C3H7NO2Se (P212121), on the lattice of C3H7NO2S | HSE06+D3(BJ) (remark: doubtful) | hole mass (harmonic mean over directions) 6.144 m_e
monoclinic Ag2VPO6 (C2/m), (100) plane strained biaxially by +1% | PET-MAD-S 1.6 (machine-learned potential) | volume 12 Å³ per atom [experimental value: unstrained Ag2VPO6 (C2/m): volume = 12.33 Å³/atom (diffraction)]
orthorhombic Ir-Rh-Fe-Pt compound IrRh2Fe3Pt2 (Fmmm), same cell size and shape as IrRh2Fe3Co2 | r²SCAN | density of states within about 0.2 eV of the Fermi level 0.489 states/eV per atom | spin polarisation near the Fermi level 7.11 % | largest spin moment on one atom 3.093 μB
Li2ScRuO6 (Fm-3m) | r²SCAN | formation energy -1.8 eV per atom
Hf3Rh (Cmcm) | r²SCAN | density of states within about 0.2 eV of the Fermi level 0.876 states/eV per atom | shear modulus (Hill average) 36.21 GPa | Young's modulus (Hill average) 99.70 GPa | Poisson's ratio (Hill average) 0.377 | longitudinal speed of sound in a polycrystal 3.700 km/s | transverse speed of sound in a polycrystal 1.646 km/s
cubic SrSnO3 (Pm-3m), +3% (111) biaxial strain, out-of-plane dimension fixed | r²SCAN (remark: doubtful) | hole mass (harmonic mean over directions) 1.176 m_e
AuCu4In (Cmmm) | PET-OMat-S (machine-learned potential) | bulk modulus 122 GPa
cubic Au-Cu-In compound Au4CuIn (F-43m) | GGA-PBEsol | density 14.41 g/cm³ | mean distance to the nearest neighbour 2.851 Å | lattice constant a 7.636 Å | mean distance from the Au site to its 6 nearest neighbours 2.700 Å
hexagonal Mg-Pt-Ga-Sn compound Mg4Pt2GaSn (P-6m2) | MACE-MPA-0 (machine-learned potential) | bulk modulus 83 GPa
SrCaSe4 (Imma) | BEEF-vdW | density of states within about 0.4 eV of the Fermi level 0.353 states/eV per atom
triclinic C2H6N10O2 (P-1), P = 4 GPa | DD-RSH-CAM | calculated smallest direct gap 6.029 eV
monoclinic GaTe | r²SCAN+D3(BJ) | calculated smallest direct gap 1.315 eV [experimental value: band gap = 1.8 eV (0 K)]
tetragonal Mg-Ni-Al compound MgNi5Al2 (I4/mmm) | PET-OMat-S (machine-learned potential) (remark: without LO-TO splitting) | highest zone-center phonon frequency 391 cm⁻¹
monoclinic Sn3Hg3Se2Te4 (C2/m), ordered C2/m structure with 50% unlike-atom pairs | GGA-PBEsol | density of states within about 0.4 eV of the Fermi level 0.397 states/eV per atom | energy relative to the Cm order -1.235 meV/atom
orthorhombic HfCoSi (hafnium cobalt silicide) (Pnma), (010) plane strained biaxially by -2% | r²SCAN | volume 14 Å³ per atom
In2Ti2O7 (C2/m), +1% biaxial strain in the (001) plane | SevenNet-l3i5 (machine-learned potential) | volume 14 Å³ per atom
VOF2 (Imm2), spins up-down-up-down | r²SCAN+D3(BJ) | largest spin moment on one atom 1.061 μB | energy relative to the parallel start -0.318 meV per V atom
triclinic GaSe2 (gallium selenide) (P1), +2.4% [100] uniaxial strain | TASK | calculated smallest direct gap 1.544 eV
CdMoF6 (R-3), +1.6% biaxial strain in the (0001) plane, other dimensions held | r²SCAN | net magnetic moment 0.2 μB per atom
trigonal W2MoSe4Te2 (P3m1), (0001) plane strained biaxially by +1.5% | TASK | mean electron effective mass 0.42 electron masses
Rh2BiAsS2 (P21) | vdW-DF-C09 | calculated band gap 0.5 eV
hexagonal Ti4HfSiN2 (P-6m2) | HSE06 | calculated band gap 0.0 eV
Sc3InAlN5 (R3m) | r²SCAN | mean electron effective mass 0.50 electron masses
monoclinic Pd6PbSb (palladium lead antimonide) (C2/m), C2/m configuration | GGA-PBEsol | volume 16 Å³ per atom